We ran LDA on the (0001) facet of LuOF (space group R3̄m) (18.6 Å thick film) and found that its calculated E_gap is 4.62 eV.

Experiment gives bulk ZrO2 (phase not stated) a band gap of 5.8 eV (indirect). When the (100) surface of ZrO2 (space group Pca21) (10.6 Å film) is calculated with HSE06@PBE, the calculated E_gap is 5.63 eV.

When the (100) surface of Mg3Zn2O5 (space group C2/m) (8.7 Å film) is calculated with PBE+D3 (remark: doubtful: the gap is so narrow that the bands may be crossed or inverted), the calculated E_gap is 0.14 eV.

When bulk TiO2 (anatase, I41/amd) is measured, the band gap is 3.2 eV (bulk). When the (101̄1) facet of TiO₂ (space group P6₂22) (7.8 Å thick film) is calculated with r2SCAN, the calculated E_gap is 3.84 eV.

When the (100) facet of ScNbSi₂ (space group Pmn2₁) (3.7 Å thick film) is calculated with rVV10 (remark: doubtful: the gap is so narrow that the bands may be crossed or inverted), the calculated E_gap is 0.02 eV.

When wurtzite SnC is calculated with PW91, the calculated E_gap is 1.22 eV.

When Sc₂YGaN₄ (space group Pmmm) is calculated with PBEsol, the calculated E_gap is 0.46 eV.

When Li₃Ga₂ (space group R3̄m) is calculated with PBE, the calculated E_gap is 0.00 eV.

When InGaNAs (space group P3m1) is calculated with PBE+D3(BJ), the calculated E_gap is 0.00 eV.

We ran mBJ on TiSnO₄ (space group I4₁/a) and found that its calculated E_gap is 3.49 eV.

As measured, bulk AgI (cubic) has a band gap of 2.8 eV. We ran HSE06 on a nanosheet of AgI-IV (2-layer-thick film) and found that its calculated E_gap is 2.70 eV.

We ran HSE06@PBE on InAlPAs (space group Cc) and found that its calculated E_gap is 2.02 eV.

When ScIn₂Al₃Mg₃O₁₂ (space group Cm) is calculated with HSE06, the calculated E_gap is 4.77 eV.

When the (0001) surface of Nb2WMo2 (space group R-3m) (9.2 Å film) is calculated with PBE, the calculated E_gap is 0.00 eV.

Experiment gives Li2GeO3 (Cmc21) an optical gap of 6.0 eV. We ran PBE+D3 on Li2GeO3 (space group Cmc21) and found that its calculated E_gap is 3.74 eV.

When BAlN₂ (space group Pmn2₁) is calculated with HSE06@PBE, the calculated E_gap is 5.56 eV.